## InGa3P3As (R3m)
PBEsol results
calculated energy band gap: 0.3 eV

## HgZn4Te5 (I-4m2), shear strain of +1.2% between the [100] and [001] directions
PBEsol results
lowest q = 0 optical phonon frequency ν_opt (minus sign if imaginary): 25.06 cm⁻¹

## PtZn2Cu (Cmmm)
PBEsol results
remark: without LO-TO splitting
highest phonon wavenumber at q = 0 (without LO–TO splitting): 239 cm⁻¹

## Tl3BiTe4 (I4/mmm)
PET-OMat-S (machine-learned potential) results
atomic volume: 34 A^3/atom

## Ta2NbSb (P42/mmc)
r2SCAN results
calculated energy band gap: 0.0 eV

## ZnSnBi2 (I-42d), uniaxially strained by -0.75% along [001]
PET-OMat-S (machine-learned potential) results
strain energy: 0.175 meV/atom
σ_uniaxial (tensile > 0): -0.189 GPa

## lanthanum aluminum oxide (Imma)
PBEsol results
bulk modulus B: 196 GPa
expt.: LaAlO3 (rhombohedral perovskite, R-3c): bulk modulus = 177 GPa (XRD)

## K2B2ZrO6 (R-3m)
optB88-vdW results
atomic volume: 13 A^3/atom
expt.: volume = 12.83 Å³/atom (diffraction)

## CsAgCdTe2 (I-4m2)
PBEsol results
atomic volume: 32 A^3/atom

## TiVN (P4/nmm)
PBEsol results
remark: without LO-TO splitting
highest phonon wavenumber at q = 0 (without LO–TO splitting): 646 cm⁻¹

## Ta2WNbP4 (P-6m2)
SevenNet-l3i5 (machine-learned potential) results
elastic tensor component C44: 161.8 GPa
Poisson's ratio (Voigt–Reuss–Hill average): 0.284
isotropic aggregate V_P: 6.112 km s⁻¹
transverse wave speed c_T in a polycrystalline solid: 3.356 km s⁻¹
Debye temperature Θ_D from the average sound velocity: 445.2 K

## Al3InP2As2 (Pmm2)
HSE06 results
calculated minimum vertical band gap: 2.027 eV